Calculated properties

Cs₅AgI₄ in I4/mmm by PET-MAD-S 1.6 (machine-learned potential) => volume 57.9 Å³/atom
NiBi2 in C2/m by HSE06 hybrid DFT => volume 23.5 Å³/atom
Ru₄NiPdAl₄ in Amm2, uniaxially strained by -1.5% along [001] by DFT (PBEsol) => volume 13.1 Å³/atom
MgCu₄Al in F-43m by HSE06 hybrid DFT => volume 13.8 Å³/atom
nickel trialuminide in Cmcm by mBEEF (remark: doubtful: it relaxed to a cell whose proportions differ from the given one's by over 8%) => volume 14.2 Å³/atom
CdHgZn₂Se₄ in P-42m by r2SCAN meta-GGA => volume 25.8 Å³/atom
β-BaHfP₂O₈ by r2SCAN meta-GGA => volume 15.0 Å³/atom
Lu4O in Pm-3m by PET-OMAD-S (machine-learned potential) => volume 20.9 Å³/atom
Ba5Sb4 in Cmce by r2SCAN meta-GGA => volume 41.6 Å³/atom
SrLaCo2N2 in P-4m2 by PET-OMat-S (machine-learned potential) => volume 16.5 Å³/atom
Li₃AgI₄ in I-42m by DFT-LDA => volume 30.6 Å³/atom
nickel germanide in P4/nmm by HSE06 hybrid DFT => volume 12.8 Å³/atom [measured: NiGe (Pnma): volume 13.40 Å³/atom (diffraction)]